Task: estimate the GGA-PBEsol result for In₂AlN₃ (indium aluminum nitride) in P3̄m1, #164 (+2.4% uniaxial strain along [0001]).
Answer: elastic constant C13 75.29 GPa, elastic constant C33 406.8 GPa, elastic constant C44 96.11 GPa, energy relative to the unstrained cell 7.546 meV/atom, uniaxial stress, positive in tension 9.120 GPa and Poisson's ratio (Hill average) 0.251

Task: estimate the GGA-PBE result for hexagonal Li3P in P63/mmc (+1% biaxial strain in the (11-20) plane).
Answer: volume 15.0 Å³ per atom
In the lab, unstrained Li3P (P63/mmc) shows a volume of 14.63 Å³/atom (167 K, diffraction).

Q: What does GGA-PBEsol give for CuAl in P63/mmc (on the lattice of AgAl)?
A: The elastic constant C44 is 17.92 GPa, the Drude plasma energy (mean over directions) is 7.096 eV, the Drude plasma energy (in the basal plane) is 7.285 eV, the Drude plasma energy (along c) is 6.701 eV, the resistivity times mean free path, ρλ (mean over directions) is 9.813 10⁻¹⁶ Ω m² and the resistivity times mean free path, ρλ (in the basal plane) is 9.193 10⁻¹⁶ Ω m².

Task: estimate the TPSS result for rock-salt CdS in Fm3̄m, #225.
Answer: volume 20.6 Å³ per atom
In experiments on CdS (F-43m), the volume is 24.81 Å³/atom (diffraction).